{"compound": "orthorhombic ordered Mg0.2Zn0.8O", "space_group": "Cmc21, No. 36", "method": "HSE06", "mean atomic volume [Å3/atom]": 11.9}
{"compound": "orthorhombic SrLaSiO3N", "space_group": "Pnma, No. 62", "method": "r2SCAN", "mean atomic volume [Å3/atom]": 14.0}
{"compound": "Fe2Si4O11", "space_group": "P-1", "method": "r2SCAN+U", "mean atomic volume [Å3/atom]": 14.0}
{"compound": "monoclinic KSrPtIrO6", "space_group": "P21/m, No. 11", "method": "r2SCAN", "mean atomic volume [Å3/atom]": 15.0}
{"compound": "LiAl16Te8S16", "space_group": "Cm", "method": "r2SCAN", "mean atomic volume [Å3/atom]": 25.4}
{"compound": "Cu2NS4", "space_group": "C2/m", "method": "r2SCAN+rVV10", "mean atomic volume [Å3/atom]": 17.1}
{"compound": "Li2MnSnO4", "space_group": "P41", "method": "r2SCAN+U", "mean atomic volume [Å3/atom]": 10.5}
{"compound": "Zr5Bi3", "space_group": "P63/mcm", "method": "r2SCAN+rVV10", "mean atomic volume [Å3/atom]": 23.6}
{"compound": "orthorhombic GeOsS", "space_group": "P212121, No. 19", "method": "r2SCAN+rVV10", "mean atomic volume [Å3/atom]": 15.9}
{"compound": "monoclinic BeZnP4", "space_group": "P21/c, No. 14", "method": "r2SCAN", "mean atomic volume [Å3/atom]": 17.9}
{"compound": "orthorhombic Ni2VPb", "space_group": "Pmmn, No. 59", "method": "r2SCAN", "mean atomic volume [Å3/atom]": 16.6}
{"compound": "cubic ordered NiGa0.75Al0.25", "space_group": "Im-3m, No. 229", "method": "r2SCAN", "mean atomic volume [Å3/atom]": 11.9}
{"compound": "triclinic ordered NbSe1.5S1.5", "space_group": "P-1, No. 2", "method": "r2SCAN", "mean atomic volume [Å3/atom]": 21.6}
{"compound": "tetragonal CaScGe", "space_group": "P4/nmm, No. 129", "method": "r2SCAN", "mean atomic volume [Å3/atom]": 24.9}
{"compound": "orthorhombic Ba4InO", "space_group": "Cmcm, No. 63", "method": "rev-vdW-DF2", "mean atomic volume [Å3/atom]": 36.4}
{"compound": "monoclinic MgV2O4(OH)4", "space_group": "C2, No. 5", "method": "r2SCAN+rVV10", "mean atomic volume [Å3/atom]": 9.6}
{"compound": "rhombohedral Rh5Pd2", "space_group": "R-3m, No. 166", "method": "PBEsol", "mean atomic volume [Å3/atom]": 13.8}
{"compound": "monoclinic Ti3BN", "space_group": "P21/m, No. 11", "method": "r2SCAN", "mean atomic volume [Å3/atom]": 11.7}
{"compound": "K2MgSiS4", "space_group": "I-42m", "method": "r2SCAN+rVV10", "mean atomic volume [Å3/atom]": 22.8}
{"compound": "Na2Mg2Hf4AgCdB10", "space_group": "P3m1", "method": "r2SCAN", "mean atomic volume [Å3/atom]": 13.1}
{"compound": "RbI", "space_group": "Cmcm", "experiment": "RbI (Fm-3m): volume 49.47 Å³/atom (diffraction)", "method": "r2SCAN+rVV10", "mean atomic volume [Å3/atom]": 44.6}
{"compound": "trigonal LaHf2N3", "space_group": "P-3m1, No. 164", "method": "PBEsol", "mean atomic volume [Å3/atom]": 13.1}
{"compound": "HfNbTe4", "space_group": "P2/m", "method": "r2SCAN", "mean atomic volume [Å3/atom]": 30.4}
{"compound": "Ruddlesden-Popper Ba2SnO4", "space_group": "I4/mmm", "experiment": "volume 16.17 Å³/atom (diffraction)", "method": "r2SCAN", "mean atomic volume [Å3/atom]": 16.5}